First-principles data

PW91 run on wurtzite GaP, uniaxially strained by +1% along [11̄00] finished: directionally averaged hole effective mass (harmonic mean) = 0.268 mₑ [expt.: unstrained GaP (F-43m): hole mass = 0.67 m_e (300 K)]
DFT-PBEsol run on hafnium tin oxide (HfSn₃O₈) (space group I4̄2m, no. 121), under 5 GPa pressure finished: average volume per atom = 11.0 Å3/atom
DFT-r2SCAN run on magnesium hafnium zirconium oxide (Mg₄HfZrO₈) (space group C2/m, no. 12) (remark: doubtful) finished: directionally averaged hole effective mass (harmonic mean) = 1.825 mₑ
DFT-PBE run on O3-NaCoO2 (space group R-3m), at 15 GPa finished: average volume per atom = 8.8 Å3/atom
PET-MAD-S 1.6 (machine-learned potential) run on epsilon-AuSn₂, -0.75% (001) biaxial strain finished: strain energy = 0.370 meV atom⁻¹, average in-plane stress (tensile positive) = -0.305 GPa
DFT-r2SCAN run on neodymium manganese oxide (Nd₂MnO₄) (space group Fmmm, no. 69), in the Nd₂CoO₄ lattice finished: electronic density of states near the Fermi level (within about 0.4 eV) = 0.448 states/eV per atom
DFT-r2SCAN run on Pb₄GeSn₃ (space group Cm, no. 8) finished: average volume per atom = 36.9 Å3/atom
optB88-vdW run on InGaAlP3 (space group P3m1) finished: directionally averaged hole effective mass (harmonic mean) = 0.263 mₑ
DFT-r2SCAN run on L12 LaSn₃ (space group Pm3̄m, no. 221) finished: isotropic Poisson ratio (VRH) = 0.287, longitudinal acoustic velocity (polycrystalline average) = 3.657 km s⁻¹, polycrystalline transverse sound velocity = 1.997 km s⁻¹, Debye characteristic temperature from elastic data = 219.6 K [expt.: Debye temperature = 205 K (calorimetric, experimental value quoted from Bucher et al.)]
DFT-PBE run on Fe (space group I4/mmm, no. 139), +0.8% (001) biaxial strain finished: magnetic moment per atom = 0.00 μB/atom [expt.: Fe (bct, I4/mmm): saturation moment per atom = 2.2 μB (40 K, 0.8 nm film on MgO(001), Au capped, polarised neutron reflection)]
PET-OMat-S (machine-learned potential) run on Cu2O (space group Pn-3m), +3% uniaxial strain along [111] (remark: without LO-TO splitting) finished: highest optical phonon frequency at Γ = 640 cm⁻¹ [expt.: unstrained Cu2O (cuprite, Pn-3m): highest zone-centre phonon = 605 cm⁻¹ (single crystal, infrared reflectance with Kramers-Kronig transformation)]
DFT-PBEsol run on Zn₂SnGeO₆ (space group R3, no. 146), +1.6% (0001) biaxial strain finished: effective mass of electrons = 0.18 mₑ
PET-MAD-S 1.6 (machine-learned potential) run on Ti-Cu-Al compound TiCuAl₄ (space group Cmme, no. 67) finished: bulk modulus = 95 GPa
RPBE run on lanthanum ruthenium aluminum oxide (La₂RuAlO₆) (space group C2/m, no. 12) (remark: doubtful: it includes the strain energy of another functional's geometry) finished: formation energy = -2.58 eV per atom
DFT-PBE run on magnesium lanthanum oxide (MgLa₂O₄) (space group I4/mmm, no. 139) finished: average volume per atom = 13.8 Å3/atom
DFT-PBEsol run on Ca₂SSe (space group P6̄m2, no. 187) (remark: without LO-TO splitting) finished: highest optical phonon frequency at Γ = 233 cm⁻¹